Simulation summary

- orthorhombic magnesium lithium vanadium oxide MgLiVO4 [Cmcm, no. 63], at 10 GPa: HSE cell volume per atom 9.9 Å³/atom [experimental value: MgLiVO4 (Cmcm) at ambient pressure: volume 10.80 Å³/atom (293 K, diffraction)]
- rhombohedral indium scandium oxide InScO2 [R-3m, no. 166]: GGA-PBEsol cell volume per atom 15.2 Å³/atom
- orthorhombic francium copper bromide Fr4CuBr3 [Cmmm, no. 65]: BLYP+SOC cell volume per atom 58.1 Å³/atom
- hexagonal CaZnSn intermetallic [P6_3mc, no. 186], at 1.5 GPa: GGA-PBEsol cell volume per atom 22.2 Å³/atom [experimental value: CaZnSn (P63mc) at ambient pressure: volume 23.86 Å³/atom (diffraction)]
- rhombohedral yttrium lanthanum oxide YLaO3 [R32, no. 155]: GGA-PBEsol cell volume per atom 15.7 Å³/atom
- orthorhombic PrPt5 intermetallic [Cmmm, no. 65]: r²SCAN cell volume per atom 18.5 Å³/atom [experimental value: PrPt5 (P6/mmm): volume 18.10 Å³/atom (diffraction)]
- orthorhombic AuCNS [Pnnm, no. 58]: PET-OMAD-S+D3(BJ) (machine-learned potential) cell volume per atom 17.5 Å³/atom
- monoclinic AlSeF [C2/m, no. 12]: SevenNet-l3i5+D3(BJ) (machine-learned potential) cell volume per atom 17.9 Å³/atom
- tetragonal MgSc2Pd3 intermetallic [P4/mmm, no. 123]: HISS (remark: doubtful: it relaxed to a cell whose proportions differ from the given one's by over 8%) cell volume per atom 17.3 Å³/atom
- cubic tin carbide SnC7 [P-43m, no. 215]: r²SCAN cell volume per atom 8.1 Å³/atom
- chalcopyrite copper indium disulfide: GGA-PBEsol cell volume per atom 20.8 Å³/atom [experimental value: volume 21.22 Å³/atom (diffraction)]
- tetragonal cadmium tin telluride CdSn4Te5 [I4/mmm, no. 139]: GGA-PBEsol cell volume per atom 30.2 Å³/atom
- triclinic Ag2LiInBr2Cl4 [P1, no. 1]: vdW-DF-C09 cell volume per atom 23.5 Å³/atom
- tetragonal CaLuRh2 intermetallic [P4/mmm, no. 123]: r²SCAN cell volume per atom 19.1 Å³/atom
- trigonal Mn2NiPt9 intermetallic [P-3m1, no. 164], +1.6% biaxial strain in the (0001) plane: GGA-PBEsol cell volume per atom 14.6 Å³/atom
- cubic barium lanthanum bismuth oxide Ba2LaBiO6 [Fm-3m, no. 225]: GGA-PBEsol cell volume per atom 17.0 Å³/atom
- B5N2P2Sb [R3m]: GGA-PBEsol cell volume per atom 10.3 Å³/atom
- orthorhombic Mg2LaZn2 intermetallic [Fmmm, no. 69]: r²SCAN-L cell volume per atom 22.6 Å³/atom
- cubic LiTaIrAl intermetallic [F-43m, no. 216], +4.5% biaxial strain in the (001) plane: r²SCAN+D3(BJ) cell volume per atom 14.9 Å³/atom
- tetragonal Sr2Ca2P2S [I4/mmm, no. 139]: r²SCAN cell volume per atom 29.1 Å³/atom
- LaYSe4 [C2/m]: HISS cell volume per atom 28.3 Å³/atom
- La2HfZn3In6 [C2/m]: GGA-PBEsol cell volume per atom 22.5 Å³/atom
- CaMgIn [P4/nmm], at 4 GPa: GGA-PBEsol cell volume per atom 24.8 Å³/atom
- orthorhombic cobalt monoboride [Cmcm, no. 63]: GGA-PBEsol cell volume per atom 7.6 Å³/atom [experimental value: CoB (Pnma): volume 7.86 Å³/atom (diffraction)]